Simulation summary

PET-OMat-S (machine-learned potential) run on MoCoSi (space group F-43m) finished: bulk modulus = 177 GPa
PBE run on HgSe (space group P63/mmc) finished: density of states within about 0.2 eV of the Fermi level = 0.317 states/eV per atom, mean Fermi velocity = 5.091 10⁵ m/s
PBEsol run on Nb2CN (space group P-3m1), ordered P-3m1 structure with 8% unlike-atom pairs finished: lattice constant a = 3.019 Å, lattice constant c = 16.25 Å, density = 8.224 g/cm³, mean distance to the nearest neighbour = 2.184 Å
HSE06 run on Cd2TeS (space group P-4m2) finished: theoretical band gap = 1.43 eV
PBE+D3(BJ) run on InTe-II, uniaxial [001] strain of -2% finished: theoretical band gap = 0.00 eV [experimental value: unstrained InTe (tetragonal TlSe-type, I4/mcm): band gap = 0.4 eV (77 K, scanning tunnelling spectroscopy)]
PBEsol run on Ga2AlAs3 (space group P3m1) finished: density = 4.764 g/cm³, mean distance to the nearest neighbour = 2.451 Å, lattice constant a = 4.007 Å, lattice constant c = 9.806 Å, mean distance from the Ga site to its 4 nearest neighbours = 2.453 Å
PBEsol run on Co3CdN (space group Pm-3m), FM spin arrangement finished: volume = 10.9 Å³ per atom [experimental value: Co3CdN (Pm-3m): volume = 11.34 Å³/atom (diffraction)]
PBE run on ScAlN2 (space group R-3m), (10-10) biaxial strain, ε = +1.2% finished: theoretical smallest direct gap = 1.482 eV
PBEsol run on C2SiN4 (space group I-42d) (remark: doubtful) finished: hole mass (harmonic mean over directions) = 1.196 m_e
PBE+D3(BJ) run on MgCuPCl (space group R3m) finished: volume = 18.8 Å³ per atom
PBEsol+D3(BJ) run on α-cristobalite SiO2 (space group P41212), (001) biaxial strain, ε = +1.2% finished: theoretical smallest direct gap = 5.471 eV [experimental value: unstrained SiO2 (P42/mnm): optical gap = 8.75 eV (single crystal, 290 K, optical absorption threshold)]
MACE-MPA-0 (machine-learned potential) run on Li2MnCoAs2 (space group P-4m2), uniaxial [100] strain of +1.6% finished: energy relative to the unstrained cell = 1.094 meV/atom, uniaxial stress, positive in tension = 1.482 GPa
PBE run on Sr2TiSnO6 (space group P4/mmm) finished: energy of formation = -2.64 eV per atom
PBEsol run on TaNi3GeSi3 (space group Pm), +1.5% biaxial strain in the (001) plane, other dimensions held finished: density of states within about 0.2 eV of the Fermi level = 0.437 states/eV per atom, energy relative to the unstrained cell = 6.454 meV/atom, mean in-plane stress, positive in tension = 5.128 GPa
PBE run on RbScO2 (space group P63/mmc), -4.5% biaxial strain parallel to (0001), zero out-of-plane strain finished: hole mass (harmonic mean over directions) = 1.237 m_e, energy relative to the unstrained cell = 57.21 meV/atom, mean in-plane stress, positive in tension = -14.62 GPa
HSE06 run on cubic SrTiO3, under 20 GPa finished: theoretical smallest direct gap = 3.888 eV [experimental value: SrTiO3 (cubic perovskite, Pm-3m) at ambient pressure: smallest direct gap = 3.75 eV]
PET-MAD-S 1.6 (machine-learned potential) run on HfMoN2 (space group P-3m1) finished: shear modulus (Hill average) = 150.2 GPa, Young's modulus (Hill average) = 378.9 GPa, elastic constant C11 = 386.9 GPa, elastic constant C12 = 116.1 GPa, elastic constant C13 = 237.7 GPa, elastic constant C33 = 550.4 GPa
PBEsol run on SnGe2HfO8 (space group Cmm2) finished: theoretical band gap = 1.79 eV
r2SCAN run on D023 HfAl3 (space group I4/mmm), (100) biaxial strain, ε = +0.75% finished: volume = 17.0 Å³ per atom
PBE run on Y2HfTiO7 (space group Cm), -1% biaxial strain in the (010) plane finished: longest distance from Ti to its first shell of neighbours = 1.925 Å, strain normal to the (010) plane = 1.342 %
PBE+D4 run on In2GaSe2S (space group Cm) finished: theoretical band gap = 0.62 eV
PBE run on MgZnO2 (space group P-6m2) finished: volume = 11.6 Å³ per atom
mBJ run on ScGaAl2O6 (space group R3) finished: theoretical band gap = 6.52 eV
PET-OMat-S (machine-learned potential) run on In2Te5 (space group I4/m) finished: lowest optical phonon at the zone centre (negative if imaginary) = 47.62 cm⁻¹
LDA run on Al2PBi (space group R3m) finished: volume = 25.2 Å³ per atom
r2SCAN run on ZrTiO4 (space group Pmma), (001) biaxial strain, ε = -4.5% finished: theoretical smallest direct gap = 3.079 eV [experimental value: unstrained ZrTiO4 (alloy, Pbcn): band gap = 3.65 eV (diffuse reflectance at room temperature)]
revPBE run on SiGe (space group P63/mmc) finished: density of states within about 0.2 eV of the Fermi level = 0.374 states/eV per atom, mean Fermi velocity = 11.18 10⁵ m/s, energy relative to the P-3m1 structure = 329.5 meV/atom
PBE run on M'-YTaO4 (space group P2/c) finished: theoretical band gap = 3.94 eV [experimental value: optical gap = 5.1 eV (at an unstated temperature, from absorption and luminescence, on a powder)]
MACE-MPA-0 (machine-learned potential) run on VCoNiSi6 (space group I4mm) finished: shear modulus (Hill average) = 56.16 GPa, Young's modulus (Hill average) = 148.9 GPa, elastic constant C11 = 200.3 GPa, elastic constant C12 = 93.53 GPa, elastic constant C13 = 125.5 GPa, elastic constant C33 = 199.4 GPa
PBEsol run on TaSnSe4 (space group P-3m1), +3% biaxial strain parallel to (0001), zero out-of-plane strain finished: theoretical band gap = 0.00 eV
PBEsol run on InAl5P2As4 (space group Pmm2), +1.2% biaxial strain in the (010) plane finished: lattice constant a = 4.060 Å, lattice constant b = 3.989 Å, lattice constant c = 17.23 Å, density = 3.639 g/cm³, mean distance to the nearest neighbour = 2.449 Å, shortest distance from In to its first shell of neighbours = 2.538 Å
r²SCAN+D3(BJ) run on 3R-TaS2, under 2 GPa finished: lowest optical phonon at the zone centre (negative if imaginary) = 238.6 cm⁻¹